Calculated properties

## monoclinic InTaO₄
DD-r2SCANH results
calculated widest gap near the Fermi level: 6.232 eV
calculated gap between filled and empty levels: 6.232 eV

## α-AgGaO₂ (R-3m), gold-for-silver substitution (AuAg), site fraction 1/7
DFT-LDA results
calculated widest gap near the Fermi level: 0.628 eV
calculated gap between filled and empty levels: 0.628 eV
observed: undoped AgGaO2 (R-3m): optical gap = 2.4 eV (powder, optical onset)

## YSc4In3N8 (Cm), C substituting for N (site 7 of 8), 1 in 16
HSE results
calculated widest gap near the Fermi level: 1.160 eV
calculated gap between filled and empty levels: 0.494 eV
net spin moment of the cell: 1 μB
largest spin moment on one atom: 0.480 μB

## Y₂MnSe₄ (I4₁/amd), iodine-for-selenium substitution (ISe), site fraction 1/16
HSE results
remark: doubtful: the moment doesn't fit the electron count, so bands are partly filled on this k-mesh
calculated widest gap near the Fermi level: 1.659 eV
calculated gap between filled and empty levels: 0.000 eV
net spin moment of the cell: 19.5 μB
largest spin moment on one atom: 4.514 μB

## wurtzite InN (P63mc), Se substituting for In, 1 in 24
MGGAC results
calculated widest gap near the Fermi level: 0.415 eV
calculated gap between filled and empty levels: 0.000 eV
observed: undoped InN (P63mc): band gap = 0.7 eV (300 K, direct)

## K2NaCrF6 (Fm-3m)
DSH results
calculated widest gap near the Fermi level: 12.04 eV
calculated gap between filled and empty levels: 12.04 eV
largest spin moment on one atom: 2.637 μB

## Cd₂HgS₂Te (I-4m2), phosphorus-for-tellurium substitution (PTe), site fraction 1/5
HSE results
calculated widest gap near the Fermi level: 0.496 eV
largest spin moment on one atom: 0.146 μB

## Zn₃STe₂ (P6₃mc)
GAM results
calculated widest gap near the Fermi level: 0.678 eV
calculated gap between filled and empty levels: 0.678 eV

## Bi2O2S (C2/c), Pb substituting for Bi, 1 in 16
EV93 results
calculated widest gap near the Fermi level: 1.505 eV
calculated gap between filled and empty levels: 0.000 eV

## SrCaNI (P-6m2), neutral nitrogen vacancy (VN), 32-atom simulation cell
DD-r2SCANH results
remark: doubtful
calculated widest gap near the Fermi level: 1.290 eV
net spin moment of the cell: 0.500 μB
largest spin moment on one atom: 0.029 μB

## ordered Cd₀.₅Zn₀.₅S₀.₂₅Se₀.₇₅ (R3m)
r²SCAN results
calculated widest gap near the Fermi level: 1.108 eV
calculated gap between filled and empty levels: 1.108 eV

## Cs₂NiP₂S₆ (P2₁/c)
HSE results
calculated widest gap near the Fermi level: 2.996 eV
calculated gap between filled and empty levels: 2.996 eV
largest spin moment on one atom: 1.585 μB

## TlSbO₃ (R-3)
HSE results
remark: doubtful: it relaxed to a cell whose proportions differ from the given one's by over 8%
calculated widest gap near the Fermi level: 3.809 eV
calculated gap between filled and empty levels: 3.809 eV

## seligmannite (CuPbAsS₃), neutral hydrogen at an interstitial site (Hᵢ), 24-atom simulation cell
B3LYP results
calculated widest gap near the Fermi level: 1.335 eV
calculated gap between filled and empty levels: 1.335 eV
net spin moment of the cell: 1 μB
largest spin moment on one atom: 0.329 μB
observed: undoped CuPbAsS3 (Pmn21): band gap = 1.33 eV (295 K)

## InAl₂B₂As₅ (P1)
r2SCAN+D4 results
calculated widest gap near the Fermi level: 0.530 eV
calculated gap between filled and empty levels: 0.530 eV

## ZrS3 (P21/m)
DFT-LDA results
calculated widest gap near the Fermi level: 0.932 eV
calculated gap between filled and empty levels: 0.932 eV
observed: optical gap = 2.17 eV (monoclinic, single crystal, optical transmission)

## ordered W₀.₇₅Mo₀.₂₅S₁.₅Se₀.₅ (P-6m2)
HSE results
calculated widest gap near the Fermi level: 0.525 eV
calculated gap between filled and empty levels: 0.525 eV

## wurtzite-stannite Cu2ZnGeS4 (Pmn21), Co substituting for Cu, 12.5% Co
HSE results
calculated widest gap near the Fermi level: 1.323 eV
calculated gap between filled and empty levels: 1.323 eV
net spin moment of the cell: 2 μB
largest spin moment on one atom: 1.884 μB
observed: undoped Cu2ZnGeS4 (orthorhombic, Pmn21): band gap = 2.0 eV

## ordered Cd₀.₇₅Zn₀.₂₅Se₀.₅Te₀.₅ (Pmm2), neutral antisite cadmium on the zinc sublattice (CdZn), 32-atom simulation cell
DD-RSH-CAM results
calculated widest gap near the Fermi level: 1.645 eV
calculated gap between filled and empty levels: 1.645 eV

## LiSrBi (Pnma), neutral bismuth vacancy (VBi), 24-atom simulation cell
GGA-PBEsol results
remark: doubtful: the moment doesn't fit the electron count, so bands are partly filled on this k-mesh
calculated widest gap near the Fermi level: 0.435 eV
calculated gap between filled and empty levels: 0.000 eV

## rutile GeO₂, selenium-for-germanium substitution (SeGe), doped with 25% selenium
GW (G0W0@r2SCAN) results
calculated widest gap near the Fermi level: 2.777 eV
calculated gap between filled and empty levels: 2.777 eV
observed: undoped GeO2 (rutile, P42/mnm): band gap = 4.68 eV (10 K, optical absorption)

## InAl₆Sb₇ (R3m), gallium-for-indium substitution (GaIn), site fraction 1/4
DFT-LDA results
calculated widest gap near the Fermi level: 0.795 eV
calculated gap between filled and empty levels: 0.795 eV

## trigonal Se (P3₁21)
GAM results
calculated widest gap near the Fermi level: 0.717 eV
calculated gap between filled and empty levels: 0.717 eV
observed: band gap = 1.8 eV (hexagonal selenium, quoted experimental value)

## ordered LiInS₀.₅Te₁.₅ (C2), neutral indium vacancy (VIn), 32-atom simulation cell
GW (G0W0@r2SCAN) results
calculated widest gap near the Fermi level: 1.205 eV
calculated gap between filled and empty levels: 1.205 eV